## trippkeite CuAs2O4
revPBE+D3 results
V/N: 14.9 Å^3/atom
observed: volume = 14.69 Å³/atom (diffraction)

## alpha-ZrCr2
optB86b-vdW results
magnetization M: 0.00 μB/atom

## Cu2MnAl Heusler alloy
BEEF-vdW results
magnetization M: 0.91 μB/atom
observed: saturation moment per atom = 1 μB (Heusler)

## smithsonite (ZnCO3) (R-3c)
B3LYP results
enthalpy of formation: -1.53 eV per atom
observed: formation enthalpy = -812.5 kJ/mol, or -1.6843 eV/atom (smithsonite, 298.15 K)

## olivine-type LiMgPO4
r2SCAN0 results
enthalpy of formation: -2.83 eV per atom

## A15 Ti3Ir (Pm-3n)
HSEsol results
cell parameter a: 4.952 Å
observed: a = 5.002 Å (diffraction)

## NaCrSi2O6 (C2/c, #15)
RPBE results
cell parameter a: 9.820 Å
b lattice parameter: 8.898 Å
cell length c: 5.387 Å
interaxial angle β: 107.79 °
observed: a = 9.567, b = 8.695, c = 5.263 Å (10 K, neutron powder diffraction, on the paper's own axes)

## 1T-TiSe2
r²SCAN results
enthalpy of formation: -1.30 eV per atom